{"compound": "tetragonal lead tungstate", "method": "DFT-PBEsol", "calculated energy band gap [eV]": 3.16, "measured": "optical gap 4.3 eV (exciton peak from polarized reflectivity)"}
{"compound": "Co2MnGe", "space_group": "Fm-3m, No. 225", "method": "OFR2", "Co spin magnetic moment ms [Bohr magnetons]": 1.06, "Mn spin magnetic moment ms [Bohr magnetons]": 2.97, "measured": "ordered moment 0.75 μB (for Co, spin moment, neutron scattering), ordered moment 3.61 μB (for Mn, spin moment, neutron scattering)"}
{"compound": "D024 HfPd3", "method": "r2SCAN+D3", "formation enthalpy [eV atom⁻¹]": -0.89, "measured": "formation enthalpy -354 kJ/mol (powder, direct synthesis calorimetry)"}
{"compound": "L12 ZrRh3", "method": "LAK", "bulk modulus K [GPa]": 195}
{"compound": "TlAsS2", "space_group": "P21/c, No. 14", "method": "DFT-r2SCAN", "average volume per atom [Å^3/atom]": 27.1, "measured": "volume 25.86 Å³/atom (diffraction)"}
{"compound": "rock-salt KCl", "space_group": "Fm-3m", "method": "DFT-r2SCAN", "bulk modulus K [GPa]": 19, "measured": "bulk modulus 17.4 GPa (NaCl structure, 298 K, adiabatic)"}
{"compound": "Zn2MoO4(SeO3)", "space_group": "P21, No. 4", "method": "r2SCANh", "calculated direct gap Eg^dir [eV]": 5.13}
{"compound": "Ni2NbAl", "space_group": "Fm-3m", "method": "revPBE+D3", "lattice constant a [angstrom]": 5.894, "measured": "a = 5.974 Å (Cu2MnAl type)"}
{"compound": "rock-salt yttrium monosulfide", "method": "SCAN", "formation enthalpy [eV atom⁻¹]": -2.26}
{"compound": "β-pyrochlore KOs2O6", "method": "PBE+D3", "longitudinal acoustic velocity (vL) [km/s]": 6.06, "transverse speed of sound [km/s]": 3.54, "ΘD [K]": 478, "measured": "Debye temperature 280 K (β-pyrochlore)"}
{"compound": "Ru2VSi", "space_group": "Fm-3m", "method": "HSE06+D3", "average volume per atom [Å^3/atom]": 12.3}
{"compound": "L21 Ru2TiSi", "method": "MACE-MPA-0 (a learned potential that was trained on PBE), at its own relaxed structure and not DFT's", "formation enthalpy [eV atom⁻¹]": -0.88}
{"compound": "IrSe2", "space_group": "Pnma", "method": "LAK", "formation enthalpy [eV atom⁻¹]": -0.39}
{"compound": "tetragonal iron telluride", "method": "DFT-PBEsol", "Fe spin magnetic moment ms [Bohr magnetons]": 1.92, "measured": "ordered moment 2 μB (for Fe, approximate value, slight excess Fe, neutron diffraction)"}
{"compound": "half-Heusler LiCdP", "space_group": "F-43m", "system": "on the r2SCAN structure", "method": "G0W0 from r2SCAN, plus r2SCAN's shift by spin-orbit coupling", "calculated energy band gap [eV]": 1.43, "measured": "band gap 1.3 eV (half-Heusler)"}
{"compound": "NaInTe2", "space_group": "I4/mcm, No. 140", "system": "using the r2SCAN-rVV10 relaxed structure", "method": "CAM-B3LYP", "calculated energy band gap [eV]": 3.70}